Simulation summary

Fe2Ni3Ru3 in Pmmm (uniaxial strain ε = -2.4% along [010]) was studied in GGA-PBEsol, where its electronic DOS in a window of about ±0.2 eV centered on the Fermi energy equals 1.086 states/eV per atom, its spin polarization P close to the Fermi level equals 1.58 %, its largest on-site spin moment equals 2.354 μB, its strain energy E_s equals 4.880 meV/atom and its applied uniaxial stress (σ > 0 for tension) equals -5.531 GPa.
Al8Cu2IrNi5 in Cmmm (uniaxial strain ε = -2.4% along [100]) was studied in GGA-PBEsol, where its atomic volume equals 12 Å^3/atom.
B2 AlCo in Pm-3m ((001) biaxial strain, ε = +1%) was studied in LDA, where its atomic volume equals 11 Å^3/atom.
Within HSE06@PBE, vacancy-ordered double perovskite Cs2SnCl6 in Fm-3m (at 2 GPa) is found to have a computed E_g of 3.8 eV. Measurements on Cs2SnCl6 (cubic vacancy-ordered double perovskite, Fm-3m) at ambient pressure find an optical gap of 3.97 eV (powder, UV-visible reflectance/absorption).
Cd2CoWO6 in P21/c was studied in PBE+U, where its largest on-site spin moment equals 2.740 μB.
Within r²SCAN, Al3As4In in P2/m is found to have an atomic volume of 19 Å^3/atom.
AsGa2P in Cm was studied in GGA-PBEsol, where its cell parameter a equals 14.56 Å, its cell parameter along the b axis equals 3.912 Å, its c equals 9.339 Å, its volumetric mass density equals 4.778 g/cm3, its mean nearest-neighbor separation equals 2.378 Å and its angle between the a and c axes of the conventional cell equals 105.9 degrees.
LuO3Y in R32 was studied in SCAN, where its electron band mass equals 0.44 m₀.
rock-salt CaS in Fm-3m (pressurized to 1.5 GPa) was studied in r²SCAN, where its temperature of fusion (T_fus) equals 2987 K. In the lab, CaS (cubic, Fm-3m) at ambient pressure shows a melting point of 2524 °C.
Within HSE06@PBE, paraelectric LiNbO3 in R-3c (pressurized to 10 GPa) is found to have a computed minimum direct energy gap of 4.659 eV. In the lab, LiNbO3 (R3c) at ambient pressure shows a smallest direct gap of 4.3 eV (single crystal, 298 K, direct transition).
Within HSE06@PBE, O6Si2Sn in C2 (uniaxial strain ε = +1% along [001]) is found to have a computed E_g of 5.2 eV.
AlN2Sc in P-4m2 was studied in AM05, where its atomic volume equals 12 Å^3/atom.